[DFT-PBE] trigonal Mg2ZnO3 (P-3m1), -2.4% [0001] uniaxial strain: calculated band gap = 3.03 eV
[HSE06@PBE] CdSnO2 (P4mm), on the lattice of PbSnO2: calculated band gap = 1.15 eV
[DFT (LDA)] trigonal GaIn3N4 (P3m1) (remark: doubtful: so small a gap may close between the k-points): calculated band gap = 0.07 eV
[HSE06@PBE] SrHfO3 (Cmcm): calculated band gap = 5.79 eV; vs observed: SrHfO3 (cubic perovskite, Pm-3m): band gap 6.1 eV
[DFT-PBEsol] monoclinic Al5BN3As3 (Cm), under 3 GPa pressure: calculated band gap = 0.00 eV
[DFT-PBEsol] tetragonal BaSr2Ru3O9 (P4/mmm), +1% biaxial strain parallel to (100): calculated band gap = 0.00 eV
[DFT (LDA)] orthorhombic Mg3FeF8 (Cmmm), applied [010]–[100] shear of +1.8%: calculated band gap = 0.00 eV
[hybrid DFT (HSE06)] hexagonal AlBNP (P-6m2): calculated band gap = 0.46 eV
[rev-vdW-DF2] tetragonal In2AlSb3 (I-4m2), +1% biaxial strain parallel to (001): calculated band gap = 0.00 eV
[DFT (LDA)] rhombohedral BaBiO3 (R-3): calculated band gap = 0.00 eV
[optB88-vdW] cubic ZrHg3 (Pm-3m), same cell size and shape as ZrIr3: calculated band gap = 0.00 eV
[DFT-PBE] Sn5Ge3 (P-43m): calculated band gap = 0.00 eV
[DFT-PBE] B2 NiAl (Pm-3m), -0.8% [001] uniaxial strain: calculated band gap = 0.00 eV; vs observed: unstrained NiAl (CsCl structure, Pm-3m): band gap 0 eV (metallic, no gap)
[optB88-vdW] CdSn2CuO4 (P4mm), at 2 GPa: calculated band gap = 0.00 eV
[DFT (LDA)] cubic Ta2WOs (Fm-3m): calculated band gap = 0.00 eV
[HSE06@PBE] B1 LiBr: calculated band gap = 6.29 eV; vs observed: band gap 7.6 eV